{"compound": "Gd2S3-type yttrium sesquioxide", "space_group": "Pnma", "system": "yttrium-site zinc", "method": "the study of a defect (r2SCAN, against HSE06's band edges, with one trapped carrier's self-interaction removed)", "formation energy of the defect with the Fermi level at mid-gap, under growth conditions that favour it [eV]": 0.98}
{"compound": "thorium titanate (ThTi2O6)", "space_group": "C2/c", "system": "(110) surface, atoms: as cut", "method": "r²SCAN", "ionisation potential from a semi-local functional [eV]": 7.61, "electron affinity (semilocal DFT) [eV]": 3.90}
{"compound": "Ag2CdSiS4", "space_group": "I-42m", "method": "r2SCAN+rVV10", "computed bandgap energy [eV]": 1.4, "experiment": "Ag2CdSiS4 (Pmn21): band gap = 2.56 eV (powder, diffuse reflectance)"}
{"compound": "zincblende magnesium telluride", "method": "r²SCAN", "energy of the next band above the CBM at the same k-point, relative to the CBM [eV]": 2.91, "minimum energy spacing between the highest and second-highest valence bands near the band edge [eV]": 0.00, "effective hole mass m_h* along the direction of smallest mass [m₀]": 0.98, "m_h* along the heaviest direction [m₀]": 0.98, "absolute VBM offset between spin channels [eV]": 0.00, "vertical energy spacing from the valence band edge to the next band below [eV]": 0.00}
{"compound": "Cu2TcCl6", "space_group": "R-3", "method": "r2SCAN+rVV10, by a search for non-collinear orders", "total magnetization from a noncollinear calculation [μB per formula unit]": 0.00}
{"compound": "Sr2BeO3", "space_group": "C2/c", "method": "r2SCAN+rVV10", "volume [Å^3/atom]": 15}
{"compound": "Ba24Mn7GeO40", "space_group": "I-4m2", "method": "r2SCAN+U", "magnetization M [μ_B/atom]": 0.0}
{"compound": "PtZn15Sn16Sb16P16", "space_group": "P1", "method": "r2SCAN+rVV10", "bulk modulus B [GPa]": 62}
{"compound": "Bi7ZrGe8Te20", "space_group": "P3m1", "method": "r2SCAN+D4", "volume [Å^3/atom]": 31}
{"compound": "(010)-oriented AgZnInTe3 surface", "space_group": "C222_1", "method": "r2SCAN+rVV10", "surface energy σ [J/m2]": 0.5}
{"compound": "(010)-oriented NiSi2P3 surface", "space_group": "Imm2", "system": "without spin polarization", "method": "r²SCAN", "vacuum work function [eV]": 5.6}
{"compound": "PrOs2", "space_group": "P6_3/mmc", "method": "r²SCAN", "mass per unit volume [g cm⁻³]": 15.21, "energy relative to competing phases [meV atom⁻¹]": 9, "electronic density of states at the Fermi level N(E_F) [per eV per atom]": 0.97}